First-principles data

Q: What does LDA give for Mn3FeNi2Al6 (Cmmm)?
A: The mean density of states in a window of roughly ±0.4 eV centred on EF is 0.581 states/eV per atom, the spin polarization around the Fermi energy is -28.72 % and the maximum local spin moment is 2.073 μ_B.

Q: What does SevenNet-0 (machine-learned potential) give for Heusler MnRh2Ge (Fm-3m)?
A: The formation energy per atom is -0.47 eV atom⁻¹.

Q: What does r2SCAN give for Lu2BiSbO6 (R3)?
A: The lattice parameter along the a axis is 6.096 angstrom, the cell parameter along the c axis is 15.58 angstrom, the theoretical density is 7.718 g cm⁻³ and the average nearest-neighbor distance ⟨dNN⟩ is 2.074 angstrom.

Q: What does HSE06 give for MgRuGe2O6 (C2/m) (on the lattice of MgRuPb2O6)?
A: The calculated Eg is 0.00 eV.

Q: What does HISS give for Cs2KLa3Te6 (C2/m)?
A: The calculated Eg is 2.49 eV.

Q: What does r2SCAN+D3(BJ) give for Y2LuAlS6 (R3)?
A: The calculated Eg is 2.59 eV.

Q: What does HSE06 give for NiSi (Pmmn) (remark: without LO-TO splitting)?
A: The highest optical phonon frequency at Γ is 420 cm^-1.
Measurements on NiSi (Pnma) find a highest zone-centre phonon of 398 cm⁻¹ (film, Raman scattering at room temperature).

Task: estimate the OFR2 result for AgNi2VS4 (P-42m) (-1.2% uniaxial strain along [110]).
Answer: mean density of states in a window of roughly ±0.2 eV centred on EF 0.640 states/eV per atom, spin polarization around the Fermi energy -78.66 % and maximum local spin moment 0.635 μ_B

Task: estimate the PBEsol on HSE06 bands+SOC result for TiSiC2 (P-4m2) (remark: doubtful).
Answer: μh,ab (300 K) 208.7 cm2/V·s, μh along c at 300 K 346.0 cm2/V·s, hole mobility parallel to the applied stress at 300 K 346.0 cm2/V·s and average hole mobility perpendicular to the stress at 300 K 208.7 cm2/V·s

Task: estimate the HSE06 result for W4Cu3 (P6/mmm) (on the lattice of Nb4Cu3) (remark: doubtful: the k-mesh, or the interpolation on it, may be too coarse).
Answer: mean density of states in a window of roughly ±0.2 eV centred on EF 0.638 states/eV per atom

Q: What does WC give for Cu7Te (Fm-3m) (on the lattice of Pd7Te)?
A: The mean density of states in a window of roughly ±0.2 eV centred on EF is 0.395 states/eV per atom.

Task: estimate the MACE-MPA-0 (machine-learned potential) result for ordered Hf0.5Zr1.5Sb (P1).
Answer: formation energy per atom -0.59 eV atom⁻¹